First-principles data

Formula & Space group & Method & Heat of formation [eV per atom] & measured \\
\hline
NiCo$_{2}$O$_{6}$ & Cmce & r²SCAN+U+rVV10 & -0.76 & - \\
Ti$_{4}$O & Pmmm & r2SCAN meta-GGA & -1.21 & - \\
Ac2TeSF2 & P-3m1 & r2SCAN meta-GGA & -3.32 & - \\
Ca2Ir3ZnGa4 & P-4m2 & r2SCAN meta-GGA & -0.58 & - \\
SbH3F8 & P21 & r²SCAN+rVV10 & -2.05 & - \\
Rb$_{2}$NaLaCl$_{6}$ & P2$_{1}$/c & r²SCAN+rVV10 & -2.49 & - \\
Ti3Mo2Zn & Cmmm & r2SCAN meta-GGA & -0.16 & - \\
Cu$_{8}$ZnAl$_{2}$ & P$\bar{1}$ & r2SCAN meta-GGA & -0.15 & - \\
Y$_{4}$Ru$_{3}$Zn & P4/mmm & r2SCAN meta-GGA & -0.36 & - \\
C15H12N6OPbS2 & P-1 & r²SCAN+rVV10 & -0.03 & - \\
Ca$_{3}$Ag$_{7}$Al$_{2}$ & R$\bar{3}$m & r2SCAN meta-GGA & -0.25 & - \\
Na$_{3}$Rh(NO$_{2}$)$_{6}$ & R$\bar{3}$m & r2SCAN meta-GGA & -0.76 & - \\
SrRh$_{2}$Sb$_{2}$ & C2/m & r2SCAN meta-GGA & -0.77 & - \\
CuCo$_{2}$Se$_{4}$ & C2/m & r2SCAN meta-GGA & -0.27 & - \\
urea (CH$_{4}$ON$_{2}$) & P$\bar{4}$2$_{1}$m & r²SCAN+rVV10 & -0.57 & formation enthalpy -333.4 kJ/mol (298.15 K, oxygen-bomb combustion calorimetry) \\
YScCr$_{2}$O$_{6}$ & R3 & r²SCAN+U & -3.13 & - \\